Calculated properties

FeV2O4 (Fd-3m); vdW-DF2; compression modulus 166 GPa
perovskite RbMnF3; r2SCAN+U; volume per atom 15.3 A^3/atom
ScSI (Pmmn); DFT-HSE06; lattice parameter b 5.066 angstrom; unit-cell parameter c 9.919 angstrom
7M weberite Ca2Ta2O7; DFT-r2SCAN; volume per atom 12.9 A^3/atom; vs lab value: Ca2Ta2O7 (Fd-3m): volume = 12.67 Å³/atom (diffraction)
CsCl-type CsBr (Pm-3m); r2SCAN0; ΔH_f -2.09 eV/atom; vs lab value: formation enthalpy = -2.04 eV/atom (CsCl type, 298 K)
Mn5Si3O12 (Ia-3d); BEEF-vdW; volume per atom 10.7 A^3/atom; vs lab value: volume = 10.40 Å³/atom (diffraction)
In4(P2S6)3 (P21/c); rev-vdW-DF2; a-axis lattice constant 6.831 angstrom; lattice parameter b 10.577 angstrom; unit-cell parameter c 18.302 angstrom; unit-cell angle β 107.45 °
K2Cd(CN)4 (Fd-3m); vdW-DF2; a-axis lattice constant 13.005 angstrom; vs lab value: a = 12.8 Å (spinel)